PET-MAD-S 1.6 (machine-learned potential) run on In4P2AsSb (Cm) finished: Debye temperature derived from elastic moduli = 238.8 K
REBO (force field) run on MoS2, sheet, +1.5% uniaxial strain in its plane, at right angles to a shortest lattice vector, other dimensions held finished: strain energy = 3.098 meV atom⁻¹, uniaxial stress (tension positive) = 2.269 N/m
HSE06 hybrid DFT run on TaVO5 (P21/m) finished: calculated minimum direct band gap = 3.211 eV
DFT (PBE) run on InVO4 (Cmmm), fixed GaVO4 cell finished: reciprocal of the direction-averaged inverse hole effective mass = 1.723 m₀
r2SCAN+rVV10 run on InGa3Se2S2 (P3m1) finished: calculated E_g = 1.15 eV
DFT (PBEsol) run on WCoPtNi (Pmmm), +1.6% biaxial strain in the (001) plane, other dimensions held finished: mean distance to the closest neighbouring atom = 2.603 angstrom, minimum first-shell coordination distance d_min of W = 2.603 angstrom, longest W–X distance (X = first-shell neighbor) = 2.701 angstrom
PBE+D3(BJ) run on Sn3SiO8 (Pmm2) (remark: doubtful: it includes the strain energy of another functional's geometry) finished: formation enthalpy = -1.68 eV/atom
PBE+D3(BJ) run on HfZrCl8 (P2), [100]–[010] shear strain: +0.75% finished: mean distance to the closest neighbouring atom = 2.388 angstrom, minimum first-shell coordination distance d_min of Zr = 2.320 angstrom, longest Zr–X distance (X = first-shell neighbor) = 2.678 angstrom
PET-MAD-S 1.6 (machine-learned potential) run on cubic WO3, fixed ReO3 cell finished: longitudinal wave speed c_L in a polycrystal = 7.774 km/s, transverse elastic wave velocity in the polycrystal = 4.168 km/s, Debye temperature derived from elastic moduli = 587.2 K [observed: unstrained WO3 (phase not stated): Debye temperature = 380 K (1 to 55 K, calorimetric, heat capacity)]
LDA (VWN) run on C15 YIr2 (Fd-3m) finished: density of electronic states g(E) within roughly 0.2 eV on either side of the Fermi level = 0.597 states/eV per atom
HSE06@PBE run on β-PbF2, +1.5% biaxial strain parallel to (111) finished: calculated minimum direct band gap = 5.845 eV [observed: unstrained PbF2 (Fm-3m): band gap = 5.84 eV (298 K, reflectance)]
PW91 run on SnW2O8 (Cmmm) finished: volume per atom = 12.1 Å^3/atom
DFT (PBE) run on Li7Ag2N3 (R-3m), [1-100]–[0001] shear strain: +3.6% finished: mean distance to the closest neighbouring atom = 2.058 angstrom, minimum first-shell coordination distance d_min of Ag = 2.098 angstrom, longest Ag–X distance (X = first-shell neighbor) = 2.102 angstrom
MACE-MPA-0 (machine-learned potential) run on YAlO3 (R-3c), +1% biaxial strain parallel to (0001) finished: volume per atom = 10.5 Å^3/atom [observed: unstrained YAlO3 (P63/mmc): volume = 12.34 Å³/atom (diffraction)]
SevenNet-0 (machine-learned potential) run on PdPtAsI (P3m1) finished: volume per atom = 21.4 Å^3/atom
PET-OMat-S (machine-learned potential) run on CoCu2Al (Immm) finished: volume per atom = 11.9 Å^3/atom